Simulation summary

QSGW predicts that Cd2SrSb2 [P-3m1] (on the r2SCAN+rVV10 structure) has a calculated least direct gap of 0.86 eV. GGA-PBE predicts that beta-CdP2 has a calculated least direct gap of 1.60 eV. As measured, CdP2 (P43212) has a band gap of 2.06 eV (single crystal, 300 K). HISS predicts that wurtzite-stannite MgCu2SiS4 (on the r2SCAN structure) has a calculated least direct gap of 3.68 eV. Measurements on MgCu2SiS4 (Pmn21) find an optical gap of 3.2 eV (at an unstated temperature, by diffuse reflectance). B3LYP predicts that V2Ba2Te2O11 [P2_1/m] (on the r2SCAN structure) has a calculated least direct gap of 4.95 eV. r²SCANh predicts that CdSmCsSe3 [Cmcm] (remark: 4f levels left out) has a calculated least direct gap of 3.15 eV. Experiment gives it a band gap of 2.45 eV (single crystal, (001) face). r²SCANh predicts that Mg10Si3O18H4 [Pnn2] has a calculated least direct gap of 7.08 eV. PBE0 predicts that Zn3As2 [P4_2/nmc] has a calculated least direct gap of 1.17 eV. In experiments on Zn3As2 (I41/acd), the band gap is 1.0 eV. GGA-PBE predicts that ZnSO4·7H2O [P2_12_12_1] has a calculated least direct gap of 4.79 eV. r²SCANh gives trirutile Ta2NiO6 a calculated least direct gap of 4.21 eV. PBE+D3 predicts that CsSCN [Pnma] has a calculated least direct gap of 4.32 eV. LDA gives double perovskite TiMgLa2O6 a calculated least direct gap of 3.25 eV. HSE06 predicts that ZnHo2BaO5 [Pnma] (remark: 4f levels left out) has a calculated least direct gap of 4.70 eV. MS2 gives spinel ZnGa2O4 [Fd-3m] a calculated least direct gap of 2.84 eV. HISS predicts that tetragonal BiOI (on the r2SCAN+rVV10 structure) has a calculated least direct gap of 2.98 eV. When it is measured, the smallest direct gap is 1.94 eV (298 K, optical absorption). HSE06+D3 predicts that monoclinic KClO3 has a calculated least direct gap of 7.30 eV. In experiments on KClO3 (P21/m), the band gap is 8.0 eV (reflection and photoemission yield spectra). LC-ωPBE predicts that Ba3GeS5 [Pnma] (on the r2SCAN+rVV10 structure) has a calculated least direct gap of 8.32 eV. In the lab, it shows a band gap of 3.0 eV (orthorhombic, single crystal). HSE06 predicts that RbPSe6 [Pca2_1] has a calculated least direct gap of 2.84 eV. r²SCAN+D4 gives Cs5P5Se12 [P-4] a calculated least direct gap of 1.93 eV. When it is measured, the optical gap is 2.17 eV (approximate absorption edge). G0W0@PBE gives Tl3AsSe3 [R3m] (on the r2SCAN+rVV10 structure) a calculated least direct gap of 1.21 eV. As measured, it has a band gap of 1.3 eV. LC-ωPBE gives ZnLiN [F-43m] (on the r2SCAN structure) a calculated least direct gap of 6.95 eV. When it is measured, the band gap is 1.91 eV (at an unstated temperature). MS2 predicts that LiV3O8 [P21/m] has a calculated least direct gap of 2.20 eV. HSEsol predicts that LiGaO2 [Pna21] has a calculated least direct gap of 5.11 eV. In experiments on LiGaO2 (Pna21), the band gap is 5.6 eV (orthorhombic). r²SCAN predicts that NaAsS2 [P2_1/c] has a calculated least direct gap of 1.48 eV. When NaAsS2 (P21/c) is measured, the band gap is 2.23 eV. r²SCAN0 gives beta-FeSe [P4/nmm] a calculated least direct gap of 2.45 eV. AM05 predicts that Cs2CdGe3S8 [P212121] has a calculated least direct gap of 2.42 eV. Experimentally, it has a band gap of 3.38 eV (orthorhombic). PBE+D3 predicts that sulvanite Cu3NbS4 [P-43m] has a calculated least direct gap of 2.06 eV. BEEF-vdW predicts that VAgRb2S4 [Fddd] has a calculated least direct gap of 1.50 eV. HSE06 with spin-orbit coupling gives chalcopyrite AlAgS2 [I-42d] (on the r2SCAN structure) a calculated least direct gap of 3.15 eV. Measurements on AlAgS2 (I-42d) find a band gap of 3.13 eV (single crystal, room-temperature gap). B3LYP gives CsScSe2O6 [Pnma] (on the r2SCAN structure) (remark: it relaxed far from the starting structure) a calculated least direct gap of 6.24 eV. Experimentally, CsScSe2O6 (Pnma) has an optical gap of 5.2 eV (298 K, UV-vis diffuse reflectance). LC-ωPBE gives ZrGeTe4 [Cmc2_1] (on the r2SCAN+rVV10 structure) a calculated least direct gap of 4.76 eV. r²SCAN0 predicts that V4Ag11KO16 [Pbca] (on the r2SCAN structure) has a calculated least direct gap of 3.06 eV. PBE0 gives cotunnite-type ThS2 a calculated least direct gap of 2.46 eV.